Computed values

When wurtzite zinc telluride (shear strain of +3.38% between the [11̄00] and [112̄0] directions) is calculated with BLYP, the total energy per atom referenced to zero strain is 2.287 meV/atom and the shear stress σ_s is 0.703 GPa.

When 10H-zinc sulfide (biaxially strained by +0.75% in the (112̄0) plane) is calculated with GGA-PBEsol (remark: without LO-TO splitting), the maximum zone-center phonon frequency (no LO-TO splitting) is 335 cm-1. Experimentally, unstrained ZnS (F-43m) has a highest zone-centre phonon of 276.9 cm⁻¹ (inelastic neutron scattering at room temperature).

When Y2AsN in P4/mmm is calculated with DFT-LDA, the mean atomic volume is 18.7 Å^3/atom.

We ran GGA-PBEsol on RhCu in #221 and found that its electronic DOS in a window of about ±0.2 eV centered on the Fermi energy is 1.415 states/eV per atom, its Fermi-surface average of v_F is 3.145 10⁵ m/s, its spin polarisation near the Fermi level is -15.91 %, its arithmetic mean of the Voigt and Reuss shear moduli is 50.76 GPa, its aggregate Young's modulus Y (VRH) is 141.4 GPa and its elastic stiffness constant C11 is 226.6 GPa.

When GeGaAsTe in #156 is calculated with RPA@r2SCAN, the ΔH_f is -0.20 eV/atom.

We ran r2SCAN meta-GGA on ZnAl₂SeTe₃ in #1 (ε_[001] = -1.5%, uniaxial) and found that its total (electronic + ionic) dielectric constant is 9.4.

We ran r2SCAN meta-GGA on ZnHgSn₂O₆ in #146 (at the lattice parameters of ZnHgPb₂O₆) and found that its calculated minimum direct band gap is 0.425 eV.

When Y₂ZrNiCu₂Al₃ in #38 is calculated with HSE12s, the mean atomic volume is 18.1 Å^3/atom.

When Ta2WN3 in P-62c (on the lattice of Ta2NbN3) is calculated with PET-OMat-S (machine-learned potential) (remark: without LO-TO splitting), the maximum zone-center phonon frequency (no LO-TO splitting) is 660 cm-1.

When Mn2GeSe4 in Cmmm is calculated with HSE06 hybrid DFT (remark: not the ground state; doubtful), the calculated minimum direct band gap is 0.839 eV.

When Au₂AgSn₂ in #156 is calculated with PET-OMat-S (machine-learned potential), the B_0 is 63 GPa.

We ran HSE06 hybrid DFT on CdHg₂In₃Sb₃Te₃ in #8 and found that its CBM effective mass is 0.03 m_0.

When Li3Ta2NbO9 in Cmmm is calculated with GGA-PBEsol (remark: doubtful), the directional harmonic mean hole mass ⟨1/m_h*⟩⁻¹ is 1.650 m_0.

When LiZnSO₄F in #15 is calculated with HSE06 hybrid DFT, the calculated minimum direct band gap is 6.582 eV.

We ran HSE03 on CoNi₅ in #123 (ε_[110] = -1.6%, uniaxial) and found that its calculated electronic band gap is 0.00 eV.

When Ti2WNi in Fm-3m is calculated with GGA-PBEsol (remark: without LO-TO splitting), the maximum zone-center phonon frequency (no LO-TO splitting) is 279 cm-1.

When ZnHfS3 in R-3c is calculated with GGA-PBEsol, the B_0 is 95 GPa.

We ran r2SCAN+D3(BJ)-ATM on ordered MgS₀.₈Te₀.₂ in #119 (biaxially strained by -1% in the (001) plane) and found that its total energy per atom referenced to zero strain is 0.709 meV/atom and its average of the two in-plane principal stresses (tension taken as positive) is -0.476 GPa.

When LaO₂ in #139 (at the lattice parameters of LaN₂) is calculated with HSE06 hybrid DFT, the calculated electronic band gap is 0.00 eV.

We ran TM on Fr₆Te₂SeS in #143 and found that its ΔH_f is -1.01 eV/atom.

When MgZn3O2S2 in C2 is calculated with r2SCAN meta-GGA, the mean atomic volume is 15.5 Å^3/atom.

We ran GGA-PBEsol on RuAl₅ in #47 and found that its B_0 is 123 GPa.

When CuNbO₃ in #12 (biaxially strained by -1% in the (001) plane) is calculated with GGA-PBEsol (remark: without LO-TO splitting), the maximum zone-center phonon frequency (no LO-TO splitting) is 873 cm-1.

When Zn₇S₂Se₃Te₂ in #160 is calculated with WC, the calculated minimum direct band gap is 0.434 eV.

We ran HSE06+D3 on CaSeS in #63 and found that its calculated electronic band gap is 1.22 eV.

When BeZnTeSe in P1 is calculated with HSE06 hybrid DFT, the mean atomic volume is 22.8 Å^3/atom.

When Ti₆Ni₄InGa in #139 is calculated with PET-OMat-S (machine-learned potential), the B_0 is 122 GPa.

We ran HISS on Al₃Ga₂Sb₂As₃ in #8 (biaxially strained by -0.5% in the (001) plane) and found that its mean atomic volume is 24.7 Å^3/atom.

We ran SevenNet-0 (machine-learned potential) on Ti₃TaNi₂ in #42 and found that its ΔH_f is -0.34 eV/atom.

When CaAg₂As₂ in #164 is calculated with r2SCAN meta-GGA, the ΔH_f is -0.39 eV/atom.

When RuIn₃ in #136 ((110)-plane biaxial strain: +2.4%, cell clamped out of plane) is calculated with r2SCAN meta-GGA, the mean NN distance is 2.708 Å, the d_min(In–first shell) is 2.656 Å and the longest In–X distance (X = first-shell neighbor) is 2.831 Å.

We ran HISS on MgCd₃Pt₄In₄ in #215 and found that its electronic DOS in a window of about ±0.4 eV centered on the Fermi energy is 0.356 states/eV per atom and its formation energy referenced to the F4̄3m phases of MgPtIn and CdPtIn is -2.545 meV/atom.